{"formula": "defect chalcopyrite mercury indium selenide", "xc": "revPBE", "formation energy [eV/atom]": -0.42}
{"formula": "cubic scandium oxide", "xc": "r2SCAN+rVV10", "formation energy [eV/atom]": -3.91, "experiment": "formation enthalpy -1908.6 kJ/mol, or -3.9563 eV/atom (Mn2O3 type, 298 K)"}
{"formula": "A15 Zr3Au", "xc": "hybrid DFT (HSE06)", "formation energy [eV/atom]": -0.35}
{"formula": "chalcopyrite ZnSiP2", "sg": "I-42d", "xc": "r2SCAN+rVV10", "formation energy [eV/atom]": -0.40, "experiment": "formation enthalpy -123.9 kJ/mol"}
{"formula": "tetragonal TlS", "sg": "I4/mcm", "xc": "PBE+D3", "formation energy [eV/atom]": -0.25, "experiment": "formation enthalpy -52.72 kJ/mol (298 K)"}
{"formula": "rocksalt hafnium nitride", "xc": "PET-OMATPES (a learned potential that was trained on r2SCAN), at its own relaxed structure and not DFT's", "formation energy [eV/atom]": -1.94, "experiment": "formation enthalpy -88.2 kcal/mol (B1, 298 K)"}
{"formula": "Ruddlesden-Popper Ba2ZrS4", "xc": "optB88-vdW", "formation energy [eV/atom]": -2.11}
{"formula": "calcium iodide", "sg": "P-3m1, trigonal", "xc": "HSEsol", "formation energy [eV/atom]": -1.81, "experiment": "formation enthalpy -535 kJ/mol (298 K)"}
{"formula": "rhodium silicide", "sg": "P2_1/c, monoclinic", "xc": "revPBE", "formation energy [eV/atom]": -0.79, "experiment": "RhSi (P213): formation enthalpy -122.17 kJ/mol"}
{"formula": "B31 rhodium germanide", "xc": "DFT (r2SCAN)", "formation energy [eV/atom]": -0.55, "experiment": "formation enthalpy -0.59 eV per atom (by direct synthesis calorimetry)"}
{"formula": "TiRh3", "sg": "Pm-3m", "xc": "revPBE+D3", "formation energy [eV/atom]": -0.66}
{"formula": "wolframite nickel tungstate", "xc": "r2SCAN0", "formation energy [eV/atom]": -2.18, "experiment": "formation enthalpy -1130 kJ/mol (298 K, Kubaschewski's thermochemical tables)"}
{"formula": "lead fluoride", "sg": "Fm-3m, cubic", "xc": "PBE0", "formation energy [eV/atom]": -2.42, "experiment": "formation enthalpy -675.99 kJ/mol (beta, 298.15 K)"}
{"formula": "SiS2-type beryllium bromide", "xc": "revTPSS", "remark": "it relaxed far from the starting structure", "formation energy [eV/atom]": -1.08, "experiment": "formation enthalpy -369.9 kJ/mol (298 K)"}
{"formula": "hashemite (barium chromate)", "xc": "PBE+U", "formation energy [eV/atom]": -2.52, "experiment": "formation enthalpy -1446 kJ/mol (298 K)"}
{"formula": "tetragonal bismuth oxybromide", "xc": "revPBE+D3", "formation energy [eV/atom]": -1.17, "experiment": "formation enthalpy -297 kJ/mol"}
{"formula": "orthorhombic bismuth sulfide", "xc": "HSEsol", "formation energy [eV/atom]": -0.38, "experiment": "formation enthalpy -143 kJ/mol (298 K)"}
{"formula": "AsI3", "sg": "R-3", "xc": "AM05", "remark": "it relaxed far from the starting structure", "formation energy [eV/atom]": -0.19, "experiment": "formation enthalpy -58.2 kJ/mol (D0_5, trigonal, 298 K)"}
{"formula": "iron(II) iodide", "sg": "P-3m1, trigonal", "xc": "BLYP", "remark": "it relaxed far from the starting structure", "formation energy [eV/atom]": -0.13, "experiment": "formation enthalpy -104.6 kJ/mol, or -0.3614 eV/atom (C6, 298 K)"}
{"formula": "B2 HfRu", "sg": "Pm-3m", "xc": "optB88-vdW", "formation energy [eV/atom]": -0.81, "experiment": "formation enthalpy -183.6 kJ/mol (calorimetry)"}
{"formula": "post-perovskite calcium iridate", "xc": "vdW-DF2", "formation energy [eV/atom]": -2.04}
{"formula": "L10 NbIr", "xc": "SCAN", "formation energy [eV/atom]": -0.68}
{"formula": "anatase TiO2", "sg": "I41/amd", "xc": "HSEsol", "formation energy [eV/atom]": -3.30, "experiment": "formation enthalpy -939.7 kJ/mol, or -3.246 eV/atom (anatase, 298 K)"}
{"formula": "cubic GeTe", "sg": "Fm-3m", "xc": "r2SCAN+rVV10", "formation energy [eV/atom]": -0.02, "experiment": "GeTe (R3m): formation enthalpy -7.8 kcal/mol (298 K)"}